Calculated properties

crystal & symmetry & system & theory & result & experimental value \\
\hline
tetragonal Cs2S4U & I4/mmm & - & GAM & direction-averaged hole mass mh (harmonic mean) 0.586 m₀; shear modulus (VRH average) 10.81 GPa; polycrystalline Young's modulus (Hill) 28.42 GPa; elastic modulus C11 65.22 GPa; elastic modulus C12 11.75 GPa & - \\
trigonal actinium(III) oxide & P-3m1 & -3% (0001) biaxial strain, out-of-plane dimension fixed & HSEsol & calculated minimum direct band gap 5.153 eV & - \\
BaTiAs2 & Cmcm & - & AM05 & calculated band gap 0.0 eV & - \\
Ta6CAs5 & Amm2 & - & r2SCAN & formation energy 0.0 eV per atom & - \\
rhombohedral FeLiO3 & R-3 & - & SOGGA & electron band mass 2.74 m₀ & - \\
tetragonal AuFe2Nb3 & P4/mmm & - & r2SCAN & DOS near EF (about ±0.2 eV) 0.722 states/eV per atom; spin polarization near the Fermi level 2.52 %; maximum site-projected spin moment 1.387 μB & - \\
trigonal AlB2N3 & P-3m1 & - & HSE06 & calculated minimum direct band gap 1.691 eV & - \\
trigonal Al2CuIrNi & P3m1 & P = 3 GPa & LDA & DOS near EF (about ±0.2 eV) 0.448 states/eV per atom & - \\
orthorhombic BaO12Sr3Ti4 & Amm2 & - & r2SCAN & electron band mass 0.63 m₀ & - \\
VTi3S4Te4 & P3m1 & on the lattice of VSn3S4Te4 & PBEsol & maximum site-projected spin moment 1.283 μB & - \\
monoclinic C7H4BrNO & P21 & P = 2 GPa & rVV10 & atomic volume 10 Å³/atom & C7H4BrNO (P21) at ambient pressure: volume 11.71 Å³/atom (100 K, diffraction) \\
cubic cobalt & Pm-3n & - & PBEsol & DOS near EF (about ±0.2 eV) 1.180 states/eV per atom; spin polarization near the Fermi level -76.21 %; maximum site-projected spin moment 1.745 μB & Co (phase not stated): ordered moment 1.71 μB (for Co, spin moment, 3d plus 4s, neutron diffraction) \\